Calculated properties

| Formula | Space group | System | Theory | Remark | Result | experiment |
|---|---|---|---|---|---|---|
| Ge$_{5}$C | P3m1, #156 | - | r2SCAN meta-GGA | - | lattice parameter along the a axis 3.780 Å; c-axis length 9.322 Å | - |
| CuRuWTi | P4mm, #99 | (110) face, 8.8 Å thin film | GGA-PBEsol | - | ⟨d$_{NN}$⟩ 2.526 Å; slab thickness between the outermost nuclei 7.415 Å; shortest interatomic distance d$_{min}$ 2.481 Å | - |
| halite (sodium chloride) | - | (001) face, 8.4 Å thin film | GGA-PBE | - | E$_{vac}$ − E$_{VBM}$ 6.71 eV | NaCl (Fm-3m): ionisation energy = 8.54 eV (photoelectric threshold) |
| HfNbCN | R3m | Zr substituting for Hf, 14.3% Zr | AM05 | - | density of states within about 0.4 eV of the Fermi energy 0.321 states/eV per atom | - |
| Zn$_{3}$SO$_{2}$ | Cmc2$_{1}$, #36 | - | HSE06@PBE | - | computed E$_{g}$ 2.66 eV | - |
| Sc$_{2}$YN$_{3}$ | Immm, #71 | - | GGA-PBE | - | wavenumber of the lowest-lying optical phonon at the Brillouin zone centre (negative if imaginary) 112.7 1/cm | - |
| L10 PtCo | - | (110) face, 11.3 Å thin film | GGA-PBE | doubtful | spin polarization near the Fermi level -75.02 % | - |
| bismuth selenoiodide | Pnma, #62 | S atom occupying an I lattice site, 1/8 substitution | r2SCAN+D3(BJ) | - | total spin moment per cell 0.997 Bohr magnetons; maximum local spin moment 0.447 Bohr magnetons | - |
| IrTiO$_{4}$ | Cmmm, #65 | - | r2SCAN meta-GGA | - | formation energy -2.07 eV per atom | - |
| BiSb$_{3}$SeTe$_{5}$ | Cm, #8 | neutral Se-on-Te antisite defect (site 4 of 5), 30-atom supercell, referenced to the pure elements | PBE+D4 | doubtful: it includes the strain energy of another functional's geometry | energy of formation -0.09 eV | - |
| tungsten disulfide | - | neutral vacancy on the S sublattice in a sheet, 36-atom supercell, W-rich conditions | DFT-LDA | doubtful: it includes the strain energy of another functional's geometry | energy of formation 1.91 eV | - |
| CoMnTi$_{2}$ | Fm$\bar{3}$m, #225 | W atom occupying a Ti lattice site, 1/16 substitution | rSCAN | doubtful | total spin moment per cell 2.969 Bohr magnetons | - |
| In$_{2}$Co$_{4}$ZrHfSc$_{2}$ | Amm2, #38 | - | GGA-PBE | - | density of states within about 0.4 eV of the Fermi energy 0.993 states/eV per atom | - |
| Hf$_{2}$CN | R$\bar{3}$m, #166 | (10$\bar{1}$0) face, 5.5 Å thin film | GGA-PBEsol | - | density of states within about 0.2 eV of the Fermi energy 0.483 states/eV per atom | - |
| GaIn$_{4}$Sb$_{5}$ | Imm2, #44 | (100) face, 4.6 Å thin film | GGA-PBEsol | - | E$_{vac}$ − E$_{VBM}$ 4.82 eV | - |
| Al$_{2}$Pb | P$\bar{3}$m1, #164 | - | DFT-LDA | - | density of states within about 0.4 eV of the Fermi energy 0.437 states/eV per atom | - |
| willemite-II silicon nitride | - | C atom occupying a N lattice site, 1/16 substitution | GGA-PBE | - | total spin moment per cell 1 Bohr magnetons; maximum local spin moment 0.221 Bohr magnetons | - |
| fcc nickel | - | - | r2SCAN+rVV10 | - | computed E$_{g}$ 0.00 eV | band gap = 0 eV (a metal, no gap) |
| AlIn5As6 | Cm | (010) surface, 19.2 Å film | GGA-PBEsol | - | surface energy σ 0.55 J/m^2 | - |
| Fe2O3 | R-3c | (10-11) surface, 5.8 Å film | HSE06 hybrid DFT | - | maximum local spin moment 2.484 Bohr magnetons | - |
| MoTiCN | P3m1, #156 | neutral vacancy on the N sublattice (next to 6 Mo), 32-atom supercell, referenced to the pure elements | GGA-PBEsol | - | energy of formation 2.95 eV | - |
| SnPdAg$_{2}$ | Pmmn, #59 | (100) face, 4.7 Å thin film | DFT-LDA | doubtful: it includes the strain energy of another functional's geometry | surface energy σ 1.18 J/m^2 | - |
| Ni$_{5}$Co$_{4}$Fe$_{3}$ | Pm, #6 | - | EAM (force field) | - | K$_{0}$ 160 GPa | - |
| SiGe | Cm, #8 | As atom occupying a Ge lattice site (site 3 of 5), doped with 20% arsenic | mBJ | - | computed largest gap near E$_{F}$ 0.695 eV; computed HOMO-LUMO energy gap ΔE$_{HL}$ 0.000 eV | Si0.5Ge0.5 (alloy, amorphous): optical gap = 1.45 eV (film, hydrogenated a-Si,Ge:H, about 50 at.% Ge, glow discharge, Tauc plot) |